First-principles data

The (001) face of GeSiO4 (space group P-421m, tetragonal) (slab thickness = 16.7 Å) was studied in r²SCAN, where its electron affinity (EA) equals 5.23 eV.
The (11-20) face of Cs2PdC2 (space group P-3m1, trigonal) (slab thickness = 11.5 Å) was studied in HSE06@PBE, where its theoretical smallest direct gap equals 2.443 eV.
Antimony-site tungsten in TaSbO5 (space group Amm2, orthorhombic) (1 out of 4) was studied in r²SCAN (remark: doubtful: it includes the strain energy of another functional's geometry), where its energy of substitution equals -2.33 eV.
Within PBE, a neutral scandium vacancy (site 1 of 2) in Sc3Al2N5 (space group R-3m, rhombohedral) (40-atom cell, μi = μi(pure element)) (remark: doubtful: it includes the strain energy of another functional's geometry) is found to have a formation energy E_f of 8.96 eV.
Within PBEsol, Au6CdZrSe4S2 (space group P1, triclinic) is found to have a conduction-band effective mass of 0.23 m_0.
A freestanding sheet of Ge2BiSb3Te8 (space group Cm, monoclinic) (number of layers: 1) was studied in HSE06@PBE, where its theoretical smallest direct gap equals 0.906 eV.
Within WC, Sc2InN3 (space group C2/m, monoclinic) (remark: doubtful: it includes the strain energy of another functional's geometry) is found to have an E_f of -1.28 eV per atom.
Within LDA, the (100) face of LaSbTe (space group P4/nmm, tetragonal) (slab thickness = 6.5 Å) (remark: doubtful) is found to have a density of states within about 0.2 eV of the Fermi energy of 0.765 states/eV per atom.
Within PBE, aluminum-site tin in RuCuAl (space group F-43m, cubic) (1 out of 8) is found to have an energy of substitution of 0.60 eV.
Within PBE, the (100) face of Pt2GeSi (space group Pmma, orthorhombic) (slab thickness = 7.5 Å) is found to have a mean NN distance of 2.473 Å, a z_max − z_min of the slab's atomic positions of 5.284 Å and a minimum nearest-neighbour distance of 2.468 Å.
Within LDA, the (010) surface of Si2N2O (space group Cmc21) (5.5 Å film) is found to have a theoretical bandgap energy of 2.57 eV.
Within PBE, the (100) surface of IrPtO4 (space group P-421m) (4.6 Å film) is found to have a work function of 6.44 eV.
Within PBE, a neutral silicon vacancy (site 2 of 2) in alpha-silicon nitride (in the nitrogen-rich limit, using a cell of 28 atoms) is found to have a formation energy E_f of 8.76 eV.
The (100) face of alpha-cristobalite germania (slab thickness = 5.0 Å) was studied in PBEsol+D3(BJ), where its VBM depth below vacuum equals 8.42 eV.
tantalum carbide (space group P63mc, hexagonal) was studied in PBE, where its density of states within about 0.4 eV of the Fermi energy equals 0.352 states/eV per atom.
Within PBEsol, La substituting for K (19-fold site) in K2Ag8Te3Se3 (space group Pmm2) (1 in 4) is found to have an energy of substitution of -1.94 eV.
A freestanding sheet of As2Si3O9 (space group P63/m, hexagonal) (number of layers: 1) was studied in LDA, where its hole effective mass mh* harmonically averaged over directions equals 7.069 m_0.
The (110) face of HfSnS4 (space group Imma, orthorhombic) (slab thickness = 7.7 Å) was studied in HSE06@PBE, where its electron affinity (EA) equals 4.93 eV.
The (010) surface of YIn2N3 (space group Immm) (9.7 Å film) was studied in PBE, where its surface energy σ equals 0.77 J m-2.
Mn2NiPd3Ge3 (space group Amm2, orthorhombic) was studied in r²SCAN, where its density of states within about 0.4 eV of the Fermi energy equals 0.416 states/eV per atom, its spin polarization near EF equals -40.57 % and its maximum site-projected spin moment equals 3.802 Bohr magnetons.
Within SevenNet-l3i5 (machine-learned potential), KCaCO3F (space group P-6m2, hexagonal) is found to have a volume per atom of 14.9 Å3/atom. Experiment gives KCaCO3F (P-6m2) a volume of 14.34 Å³/atom (295 K, diffraction).
The (11-20) face of Zn2SSe (space group R3m, rhombohedral) (slab thickness = 7.9 Å) was studied in revPBE+D3(BJ), where its electron affinity (EA) equals 3.60 eV.
The (110) face of cadmium oxide (space group Fm-3m, cubic) (slab thickness = 9.9 Å) was studied in r²SCAN, where its mean NN distance equals 2.292 Å, its z_max − z_min of the slab's atomic positions equals 8.193 Å and its minimum nearest-neighbour distance equals 2.264 Å.
The (11-20) face of PtAu (space group P-6m2, hexagonal) (slab thickness = 5.6 Å) was studied in PBEsol, where its density of states within about 0.2 eV of the Fermi energy equals 0.923 states/eV per atom.
The (100) face of V3B4 (space group Immm, orthorhombic) (slab thickness = 7.4 Å) was studied in r²SCAN (remark: doubtful: it includes the strain energy of another functional's geometry), where its surface energy σ equals 3.92 J m-2.
Within PBEsol, the (11-20) face of Y2CoAgSb2 (space group R3m, rhombohedral) (slab thickness = 6.8 Å) is found to have a mean NN distance of 2.650 Å, a z_max − z_min of the slab's atomic positions of 5.583 Å and a minimum nearest-neighbour distance of 2.516 Å.
Cd substituting for Ca in CaNiH3 (space group R-3m) (1 in 7) was studied in revTPSS (remark: doubtful: it includes the strain energy of another functional's geometry), where its energy of substitution equals 2.92 eV.
Within PBE, the (100) face of AlGaAs2 (space group P-4m2, tetragonal) (slab thickness = 14.3 Å) is found to have a surface energy σ of 0.64 J m-2.
Within revPBE, a neutral scandium vacancy (site 1 of 2) in ScInN2 (space group P-3m1, trigonal) (36-site supercell) is found to have a maximum site-projected spin moment of 0.234 Bohr magnetons.
The (010) surface of HfSnO4 (space group Cmmm) (13.6 Å film) was studied in PBEsol, where its mean NN distance equals 2.017 Å, its z_max − z_min of the slab's atomic positions equals 13.15 Å and its minimum nearest-neighbour distance equals 1.953 Å.
aluminum monoselenide (space group C2/m, monoclinic) was studied in r²SCAN+D3(BJ), where its hole effective mass mh* harmonically averaged over directions equals 0.464 m_0.
Within PBE, FeCoB (space group Fmmm, orthorhombic) is found to have a density of states within about 0.2 eV of the Fermi energy of 0.722 states/eV per atom, a spin polarization near EF of -21.31 % and a maximum site-projected spin moment of 1.947 Bohr magnetons.